Computed values

TiSiO4 (titanium orthosilicate) [No. 3], ε_[010] = -1.2%, uniaxial by rigid-ion Morse (force field) -> volume 16 Å³ per atom
ordered AlP0.5As0.5 [No. 160], (11-20) plane strained biaxially by -3.6% by GFN1-xTB (tight binding) -> volume 21 Å³ per atom
InPd [No. 221] by PBE -> volume 18 Å³ per atom
HfTaTi2Si4 [Pmmm] by r2SCAN -> volume 16 Å³ per atom
PbSiF6 (lead fluorosilicate) [No. 148] by PBEsol -> volume 13 Å³ per atom
half-Heusler BiNiLu by PBE -> volume 22 Å³ per atom
ZnGdPO [No. 166], ε_[1-100] = +0.5%, uniaxial by MACE-MPA-0 (machine-learned potential) -> volume 17 Å³ per atom
TaCuS3 [No. 62], (001) plane strained biaxially by -1% by SevenNet-0 (machine-learned potential) -> volume 20 Å³ per atom [lab value: unstrained TaCuS3 (Pnma): volume = 19.80 Å³/atom (diffraction)]
Ni4CdCaO8 [No. 216] by PET-OMat-S (machine-learned potential) -> volume 12 Å³ per atom
cubic magnesium germanide by PBEsol -> volume 22 Å³ per atom
ordered CdS0.5Te0.5 [No. 156] by PBE+D3 -> volume 30 Å³ per atom
corundum-type indium oxide by PBEsol -> volume 13 Å³ per atom [lab value: volume = 12.61 Å³/atom (diffraction)]